rutile GeO2 (P42/mnm) by PBEsol => volume per atom 9.5 Å³/atom [lab value: volume = 9.22 Å³/atom (diffraction)]
Ru2RhNiAl4 (Pmm2) by r2SCAN => volume per atom 12.9 Å³/atom
Si3GeSn2 (I-4m2) by PET-OMAD-S (machine-learned potential) => volume per atom 24.9 Å³/atom
MgZnSi2S6 (P1), 2 + 2 superlattice by PET-OMAD-S+D3(BJ) (machine-learned potential) => volume per atom 20.1 Å³/atom
TaNbCN (P3), 2:2 superlattice by PBEsol => volume per atom 11.6 Å³/atom
BiRuO3 (R3c) by PBEsol => volume per atom 11.8 Å³/atom
ordered Si0.5Ge0.5 (P-6m2) by MACE-MPA-0 (machine-learned potential) => volume per atom 21.8 Å³/atom
Bi2FeRuO6 (R3), 1 + 1 superlattice by MACE-MPA-0 (machine-learned potential) => volume per atom 13.0 Å³/atom